DFT results

ordered Si3.5Ge2.5C [R3m], As_Ge (site 4 of 5), 1 out of 15 / DFT (PBE) (remark: doubtful: the cells may differ in a second way, such as a distortion that only some of them made, so their differences needn't come from the stated change) / lattice constant a 3.783 angstrom / unit-cell parameter c 64.39 angstrom / mean dopant-site bond length (CN = 4) 2.397 angstrom / atomic volume change ΔΩ/Ω_0 2.090 %
ordered PbS0.4Se0.6 [C2/m], Pb_Se^× (site 1 of 2), calculated in a cell of 30 atoms / DFT (PBEsol) / computed E_gap (HOMO-LUMO) 0.000 eV
NbSiC2 [P6_3mc], Ta_Nb (site 2 of 2), 25% Ta doping / DFT (r2SCAN) / N(E) within ~0.4 eV of E_F 0.367 states/eV per atom
MgPb, (100) film, about 11 Å thick (on the ordered crystal's own axes) / WC / work function φ 3.47 eV
wurtzite CdSe [P63mc], (10-10) surface, 7.4 Å film / DFT (PBEsol) / ionization potential (IP) 5.69 eV [experiment: CdSe (wurtzite, P63mc): ionisation energy = 6.5 eV]
In2Ga2MgCdO8 [Pm] / DFT (PBEsol) / volume per atom 12.3 A^3/atom
WMoS2Se2 [P3m1], Se_W^× (next to 6 S), 36-atom simulation cell, with respect to the elemental phases / DFT (PBE) (remark: doubtful: it includes the strain energy of another functional's geometry) / formation enthalpy 5.92 eV
GeSi5 [I-4m2], neutral Ge interstitial, 30-atom cell, Ge-rich / DFT (r2SCAN) (remark: doubtful: it includes the strain energy of another functional's geometry) / formation enthalpy 4.36 eV
Ga5Sb4Bi(11-20) surface [R3m], 4.4 Å thick / DFT (PBE) / surface energy 0.32 J/m^2
ordered W0.5Mo0.5S2 [P-3m1], Cr_Mo, 1 out of 8 / optB88-vdW (remark: doubtful) / computed width of the largest electronic gap close to E_F 0.493 eV / computed E_gap (HOMO-LUMO) 0.493 eV [experiment: undoped W0.5Mo0.5S2 (alloy, P63/mmc): band gap = 1.4 eV (photoluminescence at ambient conditions)]
Li5TlIn [R3m], Sn_Tl, 1 out of 4 / DFT (r2SCAN) / N(E) within ~0.4 eV of E_F 0.285 states/eV per atom
WMoSe4 [C2/m], sheet, 2 layers / hybrid DFT (HSE06) / electron affinity (EA) 3.72 eV